Calculations on CsKAg2O4 (C2) with SCAN+rVV10 yield a calculated bandgap of 1.6 eV.
With PBEsol, we obtain for wurtzite BP (P6_3mc) (+1.6% axial strain in the [0001] direction) a mean atomic volume of 12 Å³/atom. Measurements on unstrained BP (F-43m) find a volume of 11.77 Å³/atom (diffraction).
With MS0, we obtain for MgHfO3 (R-3) an average electron effective mass of 2.11 m_0.
With LAK, we obtain for TiSi2S6 (P-31m) a mean atomic volume of 18 Å³/atom.
Calculations on BaTcN3 (Cmcm) with HISS+SOC yield a calculated bandgap of 0.0 eV.
Calculations on Al3Se2S2 (C2/m) with HSE06 yield a DOS within ~0.4 eV of E_F of 0.180 states/eV per atom, a G_H of 42.83 GPa, an E_VRH of 105.7 GPa, a highest phonon frequency at q = 0 for the cell used in the calculation of 394.8 1/cm, a Voigt-Reuss-Hill Poisson ratio ν_VRH of 0.234 and a longitudinal sound velocity v_l (polycrystalline) of 5.696 km/s.
With r²SCAN+D3(BJ), we obtain for K4H3F (I4/mmm) (at 3 GPa) a min. optical phonon freq. at Γ (imag. as negative) of 79.39 1/cm, an average high-frequency dielectric constant of 2.497, an isotropically averaged refractive index n(λ → ∞) of 1.580 and a signed birefringence (n_ε − n_ω) of -0.004.
With r2SCAN, we obtain for Cd2Mg3ZnO6 (P1) a min. optical phonon freq. at Γ (imag. as negative) of 76.04 1/cm, an average high-frequency dielectric constant of 3.779 and an isotropically averaged refractive index n(λ → ∞) of 1.944.
Calculations on InAl4N5 (R-3m) (-0.8% biaxial strain in the (0001) plane) with HSE06 yield a calculated bandgap of 4.3 eV. In experiments on Al0.8In0.2N (alloy, P63mc), the band gap is 4.44 eV (film, in the basal plane, 300 K, spectroscopic ellipsometry).
With PET-OMAD-S (machine-learned potential), we obtain for Ti2CO (R3m) a mean atomic volume of 10 Å³/atom.
With MACE-MPA-0 (machine-learned potential), we obtain for Na2CN2 (C2/m) a mean atomic volume of 14 Å³/atom.
With AK13, we obtain for Ca3Zn3S5Se (P3m1) a calculated E_g^dir of 3.076 eV.
Calculations on Cd4Cl3FAt4 (I-42m) with DD-r²SCANH yield a calculated bandgap of 1.6 eV.
Calculations on AuBiTe2 (R-3m) (constrained to the InBiTe2 lattice) with HSE12 yield a calculated bandgap of 0.0 eV.
With BEEF-vdW, we obtain for HfZrN2O (I4mm) (+0.5% uniaxial strain along [110]) a mean atomic volume of 18 Å³/atom.
With SevenNet-l3i5 (machine-learned potential), we obtain for Rb5KSOTe (P4mm) a G_H of 2.40 GPa, an E_VRH of 6.74 GPa, a second-order elastic constant C11 of 19.57 GPa, a second-order elastic constant C12 of 4.90 GPa, a second-order elastic constant C13 of 9.99 GPa and a second-order elastic constant C33 of 20.59 GPa.